NaLiCuP (Pmn21) was studied in DD-r2SCANH with spin-orbit coupling, where its difference between the lowest direct and fundamental band gaps (E_dir − Eg) in DD-r2SCANH equals 0.17 eV.
PbV2O6 (C2/m) was studied in DFT (PBEsol), where its E_form equals -2.16 eV per atom. Measurements on PbV2O6 (Pnma) find a formation enthalpy of -1842 kJ/mol, or -2.121 eV/atom (room-temperature solution calorimetry).
Hf2ZrO6 (P-31m) was studied in r2SCAN meta-GGA, where its rigidity modulus equals 107 GPa and its elastic modulus (E) equals 275 GPa.
Within r2SCAN meta-GGA, KHf7TaC2N8 (Pm) (no spin) is found to have a volume per atom of 13.8 Å3/atom.
Within r2SCAN meta-GGA, AlWO4 (C2/m) is found to have a rigidity modulus of 154 GPa and an elastic modulus (E) of 387 GPa.
Within r2SCAN meta-GGA, the (101) surface of SrCu2ZnSe3 (Pnma) is found to have a specific surface energy of 0.47 J/m².
4H-ZnS (P63mc) was studied in HSE06 hybrid DFT, where its computed band gap equals 3.41 eV. When it is measured, the band gap is 3.85 eV (4H).
Sr4CuFeGe2O12 (P4/mmm) was studied in r2SCAN meta-GGA, where its crystallographic density Dx equals 6.04 g/cm^3, its E_compound − E_competing phases equals 80 meV per atom and its cohesive energy equals 5.05 eV per atom.
The (10-12) surface of PaCuSi (P6_3/mmc) was studied in r2SCAN meta-GGA, where its specific surface energy equals 1.71 J/m².
Within r2SCAN meta-GGA, the (130) surface of Sc2HfN3 (Immm) is found to have a work function Φ of 2.00 eV.
Within r2SCAN meta-GGA, Mo13As2 (I4/mmm) is found to have a volume per atom of 15.7 Å3/atom.
Within r2SCAN meta-GGA, Li3InGeSe5 (Pna2_1) is found to have an E_form of -0.96 eV per atom.
Within HSE06 hybrid DFT, ZnSnSiO5 (P2_1/m) is found to have a volume per atom of 13.4 Å3/atom.
Ba2HfS6 (P21) (no spin) was studied in r2SCAN+rVV10, where its computed smallest direct gap equals 1.17 eV.
A neutral strontium vacancy defect (v(Sr)) in SrIr3Te6 (P-31m) (strontium-rich environment) was studied in r2SCAN meta-GGA, where its formation energy equals 3.91 eV.
Within r2SCAN meta-GGA, Sc3O4F (Pnma) is found to have a computed band gap of 5.12 eV.
Ba3V6O17(O2) (P1) was studied in r2SCAN meta-GGA, where its computed smallest direct gap equals 1.95 eV.
BaYGaTaN3 (Cmcm) was studied in r2SCAN meta-GGA, where its specific surface energy of the easiest face in its most favourable termination equals 0.44 J/m² and its work function of the most stable termination of the lowest-energy surface equals 1.27 eV.
Within r2SCAN+rVV10, Li2Ge2O5 (Ccc2) is found to have a B0 of 72 GPa.
Sr3GeTe (Pnma) was studied in HSE06 hybrid DFT, where its computed smallest direct gap equals 0.36 eV and its computed energy gap including spin-orbit interaction equals 0.35 eV.
Ta11Ru6Hg2 (Cmmm) was studied in r2SCAN meta-GGA, where its volume per atom equals 17.1 Å3/atom.
The (010) surface of MgZnSe4 (P21/c) was studied in r2SCAN meta-GGA, where its specific surface energy equals 0.30 J/m².
Within r2SCAN meta-GGA, Cu2NiGe (P4/mmm) is found to have a B0 of 168 GPa.
Within r2SCAN meta-GGA, Cs2AgTaTe4 (Fddd) is found to have a rigidity modulus of 6 GPa and an elastic modulus (E) of 15 GPa.